{"compound": "AlB3N4", "space_group": "P-6m2", "method": "LDA", "remark": "doubtful: the cell and its end members may not have kept one structure", "mixing energy relative to BN and AlN in the P-6m2 structure [meV/atom]": 636.1}
{"compound": "WSiGe", "space_group": "Cmmm", "system": "(010) surface plane, 15.9 Å film", "method": "RPBE", "work function φ [eV]": 4.23}
{"compound": "Ga5AlSb6", "space_group": "P3m1", "system": "silicon incorporated on the antimony sublattice (site 6 of 6), 1 in 18", "method": "vdW-DF2", "computed electronic gap between occupied and empty levels [eV]": 0.000}
{"compound": "ordered GeAs0.5P0.5", "system": "isolated sheet", "method": "r2SCAN", "remark": "doubtful: it includes the strain energy of another functional's geometry", "mixing enthalpy ΔH_mix with respect to GeP and GeAs in the same 2D structure [meV/atom]": 3.314}
{"compound": "NbSSe", "system": "isolated sheet", "method": "r2SCAN+rVV10", "remark": "doubtful", "work function φ [eV]": 6.03}
{"compound": "CdI2-type SnSe2", "system": "gallium incorporated on the tin sublattice, 1 in 9", "method": "PBEsol+D3(BJ)", "remark": "doubtful: the moment doesn't fit the electron count, so bands are partly filled on this k-mesh", "total magnetic moment per cell [μB]": 0.653, "maximum site-projected spin moment [μB]": 0.049}
{"compound": "ScVGe4", "space_group": "F222", "system": "(110) surface plane, 8.7 Å film", "method": "PBEsol", "DOS within ~0.2 eV of EF [states/eV per atom]": 0.695}
{"compound": "ScGa2AlO6", "space_group": "R3", "system": "cadmium incorporated on the gallium sublattice (site 2 of 2), 1 in 8", "method": "vdW-DF-cx", "remark": "doubtful: it includes the strain energy of another functional's geometry", "energy of substitution [eV]": 4.07}
{"compound": "VWC", "space_group": "Pmn2_1", "system": "(100) surface plane, 5.9 Å film", "method": "PBE", "work function φ [eV]": 4.21}
{"compound": "ordered In0.5Al0.5P", "space_group": "Cm", "method": "PBEsol", "mean atomic volume [Å^3/atom]": 22.8}
{"compound": "LaAlH6", "space_group": "R-3m", "system": "(11-20) surface plane, 12.9 Å film", "method": "PBE", "remark": "doubtful: it includes the strain energy of another functional's geometry", "surface energy [J m⁻²]": 0.42}
{"compound": "LiYCu4", "space_group": "F-43m", "system": "neutral interstitial oxygen atom, 24-atom cell, from the pure elements", "method": "SevenNet-l3i5 (machine-learned potential)", "energy of formation [eV]": -3.17}
{"compound": "CaCo2P2", "space_group": "I4/mmm", "system": "neutral calcium vacancy, 25-atom cell", "method": "r2SCAN", "DOS within ~0.4 eV of EF [states/eV per atom]": 0.474, "spin polarisation near the Fermi level [%]": 22.87, "total magnetic moment per cell [μB]": 6.245, "maximum site-projected spin moment [μB]": 0.655}
{"compound": "La2GeBr2", "space_group": "R-3m", "system": "isolated sheet, 1 layer", "method": "rev-vdW-DF2", "electron affinity χ [eV]": 4.45}
{"compound": "Cd3ZnSeS3", "space_group": "Pmm2", "method": "LDA", "mean atomic volume [Å^3/atom]": 23.6}
{"compound": "YScAlN3", "space_group": "P3m1", "system": "(11-20) surface plane, 9.6 Å film", "method": "PET-MAD-S 1.6 (machine-learned potential)", "surface energy [J m⁻²]": 2.04}
{"compound": "Ge2Si3", "space_group": "C2/m", "system": "neutral Ge vacancy (next to 4 Ge), 30-atom cell, Si-rich", "method": "PBEsol", "remark": "doubtful", "energy of formation [eV]": 2.12}
{"compound": "C", "space_group": "Fmmm", "system": "sheet, 1 layer", "experimental value": "C (P63/mmc): work function 4.8 eV (film, 7 layers, Kelvin probe force microscopy in ultra-high vacuum)", "method": "PBEsol", "remark": "doubtful", "work function φ [eV]": 4.44}
{"compound": "Sr2NbTiO6", "space_group": "P4/mmm", "system": "neutral O vacancy (next to 1 Nb and 1 Ti), 30-atom cell", "method": "PBEsol+U", "DOS within ~0.4 eV of EF [states/eV per atom]": 0.295}
{"compound": "Sn2TeS2Se", "space_group": "Cm", "method": "PBE+D3(BJ)", "formation energy from the elements [eV atom⁻¹]": -0.37}
{"compound": "ScNbS4", "space_group": "P2/m", "system": "isolated sheet, 2 layers", "method": "optB88-vdW", "cleavage energy [J m⁻²]": 0.48}
{"compound": "MgScAlO4", "space_group": "R3m", "system": "(11-20) surface plane, 8.2 Å film", "method": "PBE+D2", "computed band gap Eg [eV]": 3.60}
{"compound": "3C-SiC", "space_group": "F-43m", "system": "(110) surface, 10.8 Å film, hydrogen-capped", "method": "HSE06@PBE", "electron affinity χ [eV]": 2.90}
{"compound": "Ru2Co4PtGe2Si2", "space_group": "P3m1", "method": "MACE-MPA-0 (machine-learned potential)", "elastic modulus C44 [GPa]": 37.75, "highest Γ-point phonon frequency of the simulation cell [cm-1]": 356.7, "Poisson's ratio (Voigt–Reuss–Hill average)": 0.387, "longitudinal wave velocity of the polycrystalline aggregate [km s⁻¹]": 5.189, "polycrystalline shear wave velocity [km s⁻¹]": 2.232, "Debye temperature (elastic) [K]": 316.6}
{"compound": "ordered AlP0.5Sb0.5", "space_group": "P3m1", "system": "(11-20) surface plane, 18.4 Å film", "method": "r2SCAN+D3(BJ)", "ionisation energy [eV]": 4.83}
{"compound": "GeSnSSe", "space_group": "R3m", "system": "(11-20) surface plane, 8.0 Å film", "method": "GLLB-SC", "computed minimum direct energy gap [eV]": 1.993}
{"compound": "BaPtSi3", "space_group": "I4mm", "system": "calcium incorporated on the barium sublattice, 1 in 5", "method": "r2SCAN+SOC", "DOS within ~0.4 eV of EF [states/eV per atom]": 0.305}
{"compound": "ε-Cu3Sn", "space_group": "Pmmn", "system": "(100) surface, 6.4 Å film", "method": "PET-OMat-S (machine-learned potential)", "surface energy [J m⁻²]": 0.96}
{"compound": "NbWS4", "system": "sheet", "method": "r2SCAN", "work function φ [eV]": 6.01}
{"compound": "TaS", "space_group": "P-6m2", "system": "(11-20) surface plane, 9.8 Å film", "method": "PW91", "DOS within ~0.2 eV of EF [states/eV per atom]": 0.652}
{"compound": "W2Mo", "space_group": "Cmme", "system": "(110) surface plane, 6.4 Å film", "method": "PET-MAD-S 1.6 (machine-learned potential)", "surface energy [J m⁻²]": 3.63}
{"compound": "Pt3S2Se4", "space_group": "P-3m1", "system": "neutral selenium-on-platinum antisite (next to 3 S and 3 Se), 36-atom cell", "method": "PBE+D3(BJ)", "remark": "doubtful: the average over energy may be far from the value at the Fermi level itself, and can even change the other way", "DOS within ~0.4 eV of EF [states/eV per atom]": 0.234}